First-principles data

Formula	Space group	Case	Functional	Result	lab value
MnFeAl	I4mm	double counting: fixed, kelvin: 600	r2SCAN+DMFT at 600 K with a fixed double counting	magnetic ions' share of the states at the poorer edge of the gap by DMFT, taken as 0 if there is no gap or a wide band sets it 0.00 %	-
MnNb2	P4_2/mnm, tetragonal	(100) surface plane	r²SCAN	surface energy 2.40 J/m2	-
In3AgCu2	Pmma, orthorhombic	-	r²SCAN	volume 19.8 Å³/atom	-
Ca2SiO4	P212121	-	r²SCAN	volume 12.5 Å³/atom	Ca2SiO4 (P21/c): volume = 12.32 Å³/atom (diffraction)
TaY2Te5	P6_3/mmc, hexagonal	-	r2SCAN+rVV10	volume 32.2 Å³/atom	-
CoSbTe	Pmn2_1, orthorhombic	-	r²SCAN	volume 20.9 Å³/atom	-
WFe2B4	Immm	-	r²SCAN	volume 8.4 Å³/atom	-
Mg5Si	P4/nmm, tetragonal	-	r²SCAN	energy of formation -0.06 eV/atom	-
NiCoMg	Imma, orthorhombic	(013) surface plane	r²SCAN	surface energy 1.83 J/m2	-
Pd3B	Pnma, orthorhombic	-	r²SCAN	net moment 0.00 μB/atom	-
Bi2O3	Cmcm, orthorhombic	-	r²SCAN	volume 15.5 Å³/atom	Bi2O3 (P-421c): volume = 16.91 Å³/atom (diffraction)
Nb2ZrO7	C2/c, monoclinic	-	r²SCAN	calculated band gap 3.35 eV	-
CoBiBa2O5	P1, triclinic	-	r2SCAN+U	calculated least direct gap 1.10 eV	-
IF3	Pnma, orthorhombic	-	r2SCAN+rVV10	volume 17.2 Å³/atom	-
Cd2MnLa2P4	P6_3/mmc, hexagonal	-	r²SCAN	density 5.14 g/cm³; energy above competing phases 39 meV/atom; cohesive energy 3.93 eV/atom	-
In2Ge	P-1, triclinic	-	r²SCAN	density 6.49 g/cm³; cohesive energy 2.87 eV/atom; states at Fermi level 0.31 per eV per atom	-
VO5As	P4/n, tetragonal	-	r2SCAN+rVV10	density 4.26 g/cm³; energy above competing phases -23 meV/atom; cohesive energy 5.08 eV/atom	-
Cr5O12	R-3c, rhombohedral	-	r2SCAN+U	volume 15.0 Å³/atom	-
Al3Ni2	P-4c2, tetragonal	-	r²SCAN	calculated band gap 0.00 eV	-
TiMnH	P4/mmm	(110) surface	r²SCAN	work function 3.68 eV	-
AlSbO3S	C2, monoclinic	-	r2SCAN+rVV10	volume 17.7 Å³/atom	-
PdNiSi	P-62m, hexagonal	-	r²SCAN	net moment 0.00 μB/atom	-
Fe4O5	Cmcm	-	r2SCAN+U	energy of formation -1.54 eV/atom	-
CsRbO	R-3m	-	r²SCAN	density 4.11 g/cm³; energy above competing phases 21 meV/atom; cohesive energy 2.49 eV/atom	-
Tc3SnCu3CaO12	R-3, rhombohedral	-	r2SCAN+U	gain of the lowest order found, collinear or not, over the try's own 15.2 meV per magnetic atom; gain of a non-collinear order with the crystal held 16.8 meV per magnetic atom; angle between the nearest spins that lie on no one line 123 °; gain of a non-collinear order over the lowest collinear one 13.2 meV per magnetic atom; gain of a non-coplanar order over the lowest flat or collinear one 0.0 meV per magnetic atom; lead of the lowest order, collinear or not, over parallel spins 157 meV per magnetic atom	-
Hf2ScAuBa6Ge2O18	I4/mmm, tetragonal	-	r²SCAN	shear modulus 102 GPa; Young's modulus 254 GPa	-
Ta2MoN5	C2	-	r²SCAN	calculated least direct gap 0.89 eV	-
MnMo2B2	P4/mbm, tetragonal	-	r2SCAN+rVV10	volume 10.6 Å³/atom	-
Mg4SrO5	Cmcm, orthorhombic	-	r²SCAN	net moment 0.00 μB/atom	-
CdK4AsP	P2_1/m, monoclinic	(20-1) surface plane	r²SCAN	surface energy 0.21 J/m2	-
Pd4Ni2Sc	Cmmm, orthorhombic	-	PBEsol	bulk modulus 184 GPa	-
Hf2C	Fd-3m, cubic	-	r²SCAN	calculated band gap 0.00 eV	-